Computed values

Calculations on Co2NiPdAl4 (R-3m) with r2SCAN yield a volume per atom of 12.4 Å³ per atom. With r2SCAN, we obtain for orthorhombic PdPtAgIn (Pmmm, No. 47) a volume per atom of 16.6 Å³ per atom. With r2SCAN, we obtain for Pd3Ag2As2 (C2/m) a volume per atom of 17.0 Å³ per atom. With r2SCAN, we obtain for orthorhombic BaYPd2In4 (Amm2, No. 38) a volume per atom of 24.1 Å³ per atom. With r²SCAN+U, we obtain for PbFe2PaO8 (I-4m2) a volume per atom of 13.2 Å³ per atom. With r²SCAN+U, we obtain for monoclinic Li4CrNbO6 (C2, No. 5) a volume per atom of 9.1 Å³ per atom. With r2SCAN, we obtain for tetragonal Tm2Pd2Pb (P4/mbm, No. 127) a volume per atom of 21.4 Å³ per atom. As measured, it has a volume of 21.30 Å³/atom (diffraction). With r2SCAN, we obtain for tetragonal PtCuZn2 (I4/mmm, No. 139) a volume per atom of 13.4 Å³ per atom. Calculations on orthorhombic ScPd4Pt (Cmmm, No. 65) with r2SCAN yield a volume per atom of 15.5 Å³ per atom. With r2SCAN, we obtain for tetragonal RuRh2Zn (P4/mmm, No. 123) a volume per atom of 13.5 Å³ per atom. With r2SCAN, we obtain for YZnGe (P-6m2) a volume per atom of 20.2 Å³ per atom. Calculations on tetragonal Mg5CuZn4 (P4/mmm, No. 123) with r2SCAN yield a volume per atom of 16.9 Å³ per atom. With r2SCAN, we obtain for hexagonal SrPd6Si4 (P-6m2, No. 187) a volume per atom of 15.7 Å³ per atom. Calculations on orthorhombic NiPt6Sb (Fmmm, No. 69) with r2SCAN yield a volume per atom of 15.4 Å³ per atom. With r2SCAN, we obtain for orthorhombic V4FeRu3 (Pmmm, No. 47) a volume per atom of 13.2 Å³ per atom. Calculations on tetragonal TiNb2Ir9 (P4/mmm, No. 123) with r2SCAN yield a volume per atom of 14.6 Å³ per atom. With r2SCAN, we obtain for orthorhombic MgTi3N (Cmcm, No. 63) a volume per atom of 15.1 Å³ per atom. With r²SCAN+rVV10, we obtain for Rb2NaAlCl6 (Fm-3m) a volume per atom of 25.1 Å³ per atom. Calculations on tetragonal ErCr4Al8 (I4/mmm, No. 139) with r2SCAN yield a volume per atom of 16.1 Å³ per atom. Calculations on orthorhombic Ba2PdH6 (Cmce, No. 64) with r2SCAN yield a volume per atom of 14.4 Å³ per atom. With r2SCAN, we obtain for orthorhombic SrLa2SnN4 (Cmcm, No. 63) a volume per atom of 18.2 Å³ per atom. Calculations on LaRu2As2 (P4/nmm) with r2SCAN yield a volume per atom of 18.4 Å³ per atom. With r²SCAN+U, we obtain for monoclinic KMoO(P2O7) (P2_1/c, No. 14) a volume per atom of 14.4 Å³ per atom. When it is measured, the volume is 14.26 Å³/atom (diffraction). Calculations on tetragonal PmCmV2O8 (I-4m2, No. 119) with r2SCAN yield a volume per atom of 14.2 Å³ per atom.